formula, space group, case, theory, remark, atomic volume [Å³/atom], expt.
C6H4ClN3, P-1, -, r2SCAN+rVV10, -, 10.2, "volume 10.63 Å³/atom (100 K, diffraction)"
InTe2, P-3m1, -, DFT-PBEsol, -, 29.4, -
Ba2UNiO6, Fm-3m, -, MACE-MPA-0+D3(BJ) (machine-learned potential), -, 14.8, -
NaTlAu2I4, I222, -, PET-OMAD-S (machine-learned potential), doubtful: it relaxed to a cell whose proportions differ from the given one's by over 8%, 35.2, -
AgNa4Cl5, Immm, -, PET-OMAD-S+D3(BJ) (machine-learned potential), -, 20.5, -
MgAgAs-type TiPtGe, -, "(110) biaxial strain, ε = +1.2%", MS2, -, 17.6, -
Cu3NiSe2S2, Cmm2, -, PET-OMat-S (machine-learned potential), -, 19.7, -
Co13Fe3, Amm2, -, DFT-PBEsol, -, 10.6, -
Ru2Mo2Si3Ge, P4mm, -, hybrid DFT (HSE06), -, 13.3, -
Cd6Zn, R-3, -, hybrid DFT (HSE06), -, 22.0, -
La2Sb, I4/mmm, "(001) biaxial strain, ε = +1.2%", PET-OMat-S (machine-learned potential), -, 33.4, unstrained La2Sb (I4/mmm): volume 32.32 Å³/atom (diffraction)
HgMg4S5, I-4, -, PBEsol+D3, -, 22.5, -